Formula & Symmetry & Case & Method & Remark & Result & observed \\
\hline
adlayer of atomic Ru on Ru/Si-terminated CsCl-type RuSi(110) & - & 0.97 nm² cell & rev-vdW-DF2 & lies above a mixture of thinner and denser layers in rev-vdW-DF2 & work function at a coverage of 4.1 per nm² 4.61 eV; mean atoms-in-molecules (Bader) net charge per adsorbate at 4.1 per square nanometre -0.36 e; work function at a coverage of 6.2 per nm² 4.67 eV; mean atoms-in-molecules (Bader) net charge per adsorbate at 6.2 per square nanometre -0.33 e & - \\
gaseous RuF6 & - & - & PBE0-D3(BJ) & - & coordination bond length Ru-F, central atom to ligand 1.808 Å; IAO charge on the central Ru 2.28 e; q(Ru) of the central atom from Bader analysis 2.79 e & - \\
RuCp2 adsorbed on bare TiN(100) & - & coverage 0.86 per nm², intact & rev-vdW-DF2 & the same calculation in r2SCAN+rVV10 missed its lab check & adsorbate binding energy Eb (more negative = stronger binding) -0.58 eV & - \\
adsorbed WCl5 on 4H-SiC(0001):H with every surface Si site bearing one H & - & coverage 1.02 per nm², intact & HSE06-D3//r²SCAN+rVV10 & not checked against measurements & adsorbate binding energy Eb (more negative = stronger binding) -0.57 eV & - \\
periodic bulk crystal of NiCl2 & R-3m & etch reaction NiCl2(s) + 2 CO(g) → NiCl2(CO)2(g) & rev-vdW-DF2//r²SCAN+rVV10 & only r2SCAN+rVV10 has a lab check's verdict & overall ΔE per removed atom -0.27 eV & - \\
methylated amorphous SiO2 with 2.8 Si-CH3/nm² and 1.4 OH/nm² (model of SiOCH) & - & reaction O-H* + SiMe3(NHSiMe3) → O-SiMe3* + SiMe3(NH2) (SiMe3(NHSiMe3) = hexamethyldisilazane), 1.45 nm² cell & r²SCAN+rVV10 & one patch of a glass that a learned potential made; the slab may have a lower form & dTS(H–N) of the bond formed in the reaction 1.04 Å; dTS(Si–O) of the bond formed in the reaction 2.25 Å; dTS(O–H) of the bond cleaved in the reaction 1.72 Å; dTS(Si–N) of the bond cleaved in the reaction 1.89 Å; TS imaginary frequency (lower bound) 112 cm^-1; ZPE(TS) − ZPE(separated reactants) 0.11 eV & - \\
missing O atom near the interface of amorphous HfO2 with amorphous InGa3Zn2O8 & - & 0.7 Å into the amorphous InGa3Zn2O8 from interface 2, total charge +2, reaction: H in the O vacancy + H on a nearby anion → the vacancy + H2 & HSE06 + transition-state theory with a kT/h prefactor & one path at one site in one model; the reactants have a lower arrangement; the start differs between HSE06 and r2SCAN; not checked against measurements & log10 of the ZPE-corrected forward rate constant in s⁻¹ at 125 °C 4.5; log10 of the ZPE-corrected forward rate constant in s⁻¹ at 400 °C 8.2 & - \\
perovskite-type SrHfO3 in which barium replaces 2 of the strontium atoms in 8 formula units & - & one quasi-random cell, stress-free, space group P21/m, pseudocubic axes a ≤ b ≤ c, single domain at 0 K and fixed strain & GGA-PBEsol & not checked against measurements & effective dielectric constant along the b axis over a ±1 MV/cm field range 35.4; induced polarization ΔP along b at E = 1 MV/cm 3.05 μC cm⁻²; ESD at 1 MV/cm along b 1.53 J/cm³ & - \\
otherwise H-covered Si0.25Ge0.75(001)-2×1 & - & reaction Cl* + H* → HCl(g) (recombinative desorption) at the two atoms of one dimer (Si-Cl and Si-H), 2.51 nm² cell & HSE06-D3(BJ)//r²SCAN+rVV10 & not checked against measurements; one random arrangement of the alloy & reaction energy to the separated products 2.96 eV; energy change of reaction up to the adsorbed products 2.63 eV; energy cost of desorbing the gaseous product from the surface 0.32 eV & - \\
the gas-phase dissociative electron attachment e⁻ + RuBr2(CO)4 → RuBr(CO)4⁻ + Br & - & - & PBE0-D3(BJ)//ωB97X-D3(BJ) & not checked against measurements & thermodynamic energy threshold E_thr at 0 K -0.18 eV & - \\
SrAu5 & P6/mmm, No. 191 & (11-20) top surface, current along [0001], single crystal with fully diffuse surfaces & r²SCAN + a Boltzmann size-effect model & not checked against measurements; its bulk resistivity comes from a calculation that missed its lab check & 295 K resistivity of a square nanowire, 5 nm × 5 nm cross-section 21.4 micro-ohm cm; 295 K resistivity of a square nanowire, 10 nm × 10 nm cross-section 14.5 micro-ohm cm; 295 K resistivity of a square nanowire, 20 nm × 20 nm cross-section 11.3 micro-ohm cm & - \\
monoclinic HfO2(010) sandwiched between Mo(110) electrodes with 5.6 additional O atoms/nm² & - & Hf atom (bonded to 7 O at 2.08 to 2.27 Å; 3.1 Å into the monoclinic HfO2(010) from the electrode's outer plane) in a stack & r²SCAN & one small model of the interface & q_Bader(Hf) in the ground state 2.71 e; number of screening electrons drawn onto the core-hole atom in states within roughly 1 eV of the Fermi energy 0.40 & - \\
bare (0001)-oriented Ru & - & band of the C-H stretch of CH3 bonded to three Ru (one mode per cell) at the reacting site before the step Me* + H* → CH4 (earlier: CH4 dissociates at a bond to H), 1.0 nm² cell & GGA-PBEsol & not checked against measurements & infrared band strength per cell for out-of-plane polarisation 0.3 km/mol & - \\
free pair of neutral vanadium and thallium atoms & - & lowest electronic state found, relative to the separate atoms & scalar-relativistic r²SCAN & not checked against measurements; r2SCAN's free V atom has a configuration that isn't the lowest in CCSD(T); lacks spin-orbit coupling, which matters here & V(r = 1 Å) 180.8 eV; V(r = 1.1 Å) 119.3 eV; V(r = 1.2 Å) 80.02 eV; V(r = 1.3 Å) 53.77 eV; V(r = 1.4 Å) 36.10 eV; V(r = 1.5 Å) 24.12 eV & - \\
CH2NC(CH3)NC* dissociation to CHNC(CH3)NC* + H* at the (0001) surface of cobalt & - & - & r²SCAN+rVV10//rev-vdW-DF2 & the same calculation in rev-vdW-DF2 missed its lab check; its magnetic state may differ from rev-vdW-DF2's & activation energy from the adsorbed reactant 0.54 eV & - \\
the gas-phase dissociative electron attachment e⁻ + SnEt3 → SnEt2 + C2H5⁻ & - & - & CCSD(T)//ωB97X-D3(BJ) & not checked against measurements & thermodynamic energy threshold E_thr at 0 K 1.77 eV & - \\
fluorosilicate glass (SiOF) with 7% F (modelled as Si36F8O68) & - & reaction Si-O + H2 → Si-H + H-O of one molecule with one Si-O bond, at one 1.62 Å bond picked for a low transition state, with the attacked Si bonded to 1 F and 3 O, and the leaving O to 2 Si at an angle of 122° to the bond & transition-state theory on r²SCAN+rVV10 & not checked against measurements; the glass is a bond-switching model; no tunnelling or back reaction & decadic logarithm of the kinetic prefactor in s⁻¹ with the zero-point vibrational term at 900 °C 10.0 & - \\
CH3C(CH3)O adsorbed on Si-terminated C49-TiSi2(021) (axes a < c < b) & - & - & rev-vdW-DF2 & this method missed its lab check; the surface itself rearranges & adsorption energy ΔE_ads (exothermic negative) -1.50 eV; formation energy E_f with respect to gaseous CH4, H2O and H2 1.36 eV & - \\
CrB-type NbB & Cmcm & - & GGA-PBEsol & - & lattice parameter a 3.2772 Å; b lattice parameter 8.6899 Å; lattice constant c 3.1523 Å & a = 3.297, b = 8.722, c = 3.165 Å (on the paper's own axes) \\
formation of CH2CH* and H* from C2H4* on the Al/Ni-terminated NiAl(110) slab with Al(CH3) preadsorbed at a surface density of 6.4 nm⁻² & - & 0.94 nm² cell & rev-vdW-DF2 & this method missed its lab check on clean surfaces' barriers; the layer rearranges into a higher form than its reference, and a lower one may exist; only an estimate, as no saddle converged; it binds differently on the clean surface & ΔETS relative to the clean surface (gas-phase reference for both) 0.91 eV & - \\
pristine Si0.5Ge0.5(100) with tilted dimers in a p(2×2) arrangement & - & reaction SiH4 → SiH3* + H*, 1.22 nm² cell & HSE06-D3(BJ)//r²SCAN+rVV10 & r2SCAN+rVV10 missed its lab check on barriers; a lower path may exist; one random arrangement of the alloy & activation energy Ea referenced to the adsorbed state 0.48 eV; ΔETS (vs. separated reactants) -0.08 eV & - \\
a-InGaO (In:Ga = 1:5) & - & Ga atom (neighbours O at 1.88, 1.89, 1.94, 1.98 and 1.99 Å; nearest metal Ga at 2.80 Å; 2.9 Å from the defect) at interstitial H (charge 0; as H on metal; nearest metals Ga at 2.1 Å, Ga at 2.2 Å, Ga at 2.9 Å, Ga at 2.9 Å and In at 3.1 Å) & r²SCAN & a learned potential made the glass; the structure isn't a minimum in HSE06; this method's Ga and In couplings were 30 to 70% too small in two measured radicals; the isotropic part lacks core polarization; this form is never the stable one in HSE06 & isotropic average Tr(A)/3 of the ⁶⁹Ga hyperfine tensor -27.6 MHz; principal value of A(⁶⁹Ga) with the smallest magnitude -26.9 MHz; principal ⁶⁹Ga hyperfine coupling constant of intermediate magnitude -27.8 MHz; principal ⁶⁹Ga hyperfine coupling constant of largest magnitude -28.0 MHz & - \\
(111) surface of platinum carrying 3.7 Cl per nm² on the terrace & - & etch step *PtCl2 + *Cl → PtCl3(g) (the Pt is an adatom, and takes Cl from the terrace), 1.07 nm² cell & rev-vdW-DF2//r²SCAN+rVV10 & not checked against measurements; its electronic state is in doubt; the open-shell product is less sure & reaction energy to the separated products 3.58 eV; desorption energy of the gaseous reaction product 3.72 eV; E_des of the product from its lowest-energy adsorbed state found 3.79 eV & - \\
the gas-phase reaction Ti(NH2)(OMe)3 → Ti(OMe)3 + NH2 & - & - & PBE0-D3(BJ) & not checked against measurements & bond-breaking enthalpy at 298 K 327.1 kJ/mol; reaction entropy at 298 K and 1 bar 191 J/(mol K) & - \\
one aluminum atom on an unsupported 1H-MoSe2 monolayer with two neighbouring columns of selenium removed & - & - & RPBE on r²SCAN+rVV10 geometries & not checked against measurements; a trap on the path costs more to leave; leaving the opening costs more; this method shows no barrier at that structure & cross-layer diffusion barrier starting at the landing site -0.03 eV & - \\
gas-phase reaction Si(OtBu)4 + H2O → Si(OH)(OtBu)3 + tBuOH & - & - & transition-state theory on PBE0-D3(BJ) & not checked against measurements; the barrier from the reactants' complex may be much higher & base-10 logarithm of the per-molecule reaction rate in s⁻¹ at 200 °C and p(co-reactant) = 100 Pa -11.8; base-10 logarithm of the per-molecule reaction rate in s⁻¹ at 300 °C and p(co-reactant) = 100 Pa -9.3; base-10 logarithm of the per-molecule reaction rate in s⁻¹ at 400 °C and p(co-reactant) = 100 Pa -7.6 & - \\
surface-bound BBB on aluminum-terminated θ-CuAl2(001) & - & - & RPBE//rev-vdW-DF2 & the same calculation in rev-vdW-DF2 missed its lab check & formation energy w.r.t. BH3(g) + H2(g) -1.06 eV & - \\
GaAs & F-43m, No. 216 & Be_Ga substitutional defect at a 30° Shockley partial with As core, Burgers vector 1/6⟨112⟩, line along ⟨110⟩, glide plane (111), core structure: glide set, with its core atoms paired along the line, one defect per 16.0 Å of line & dielectric-dependent r²SCAN hybrid on r²SCAN geometries & the same calculation in r2SCAN missed its lab check in Si; includes the potential of a charged line, which depends on the cell & defect–dislocation binding energy for q = -1, positive for attraction 0.25 eV & - \\
bcc W(110) / 1 atomic plane of bcc Ta(110) / bcc W(110) junction & - & listed from the bottom up, strained by up to 2.7%, close-packed rows parallel & GGA-PBEsol & the same calculation in r2SCAN missed its lab check; an idealized interface & work of adhesion between the tantalum and the upper tungsten 6.68 J/m^2 & - \\
CsCl-type OsAl(110) with 7.9 O atoms per nm², deposited at random and annealed & - & mean of 2 samples, 102 Å² surface cell & LAK + Boltzmann transport & the same calculation in r2SCAN missed its lab check on pure metals; the bare face reconstructs in this cell & diffuse scattering fraction 1 - p (0 for specular scattering) 0.654; dρ/d(1/t) per surface in the thick-film limit, averaged over transport directions 7.24 μΩ cm nm; (ρ − ρ_bulk)·d per surface of a thick film, current parallel to [001] 3.56 μΩ cm nm; (ρ − ρ_bulk)·d per surface of a thick film, current parallel to [1-10] 10.93 μΩ cm nm & - \\
O-site vacancy in amorphous quaternary In–Ga–Zn–O, In:Ga:Zn = 4:2:3 & - & 168-atom sample no. 5, Fermi level at the conduction band minimum, against ½O2 & DD-PBE0 & a learned potential made the glass; not checked against measurements & ΔEf(min) + ΔEm(long-range) for charge state +2 4.28 eV & - \\
a-InZnO (In:Zn = 1:5) & - & O atom (of those within 4 Å) whose 1s level changes most at an O vacancy (charge +2) & HSE06 ΔSCF on r²SCAN geometries & not checked against measurements; a learned potential made the glass; without the cell's charged background, about 0.2 eV higher per unit of positive charge; some sites include a lasting rearrangement of the glass & mean shift in O 1s core-electron binding energy (ΔCEBE) across 8 sites, measured from the oxygen average in the defect-free film 0.10 eV; O 1s BE shift vs. the defect-free film's O mean (lowest of 8 sites) -0.68 eV; O 1s core-level shift (CLS) from the mean O 1s BE of the defect-free film, maximum across 8 sites 0.74 eV; mean core-level binding-energy shift ΔEB of O 1s (3 sites bonded to 1 In and 3 Zn, zero at the O average of the defect-free film) 0.26 eV; average O 1s binding energy shift of the 4 O atoms coordinated by 4 Zn, with respect to the O average in the defect-free film 0.17 eV & - \\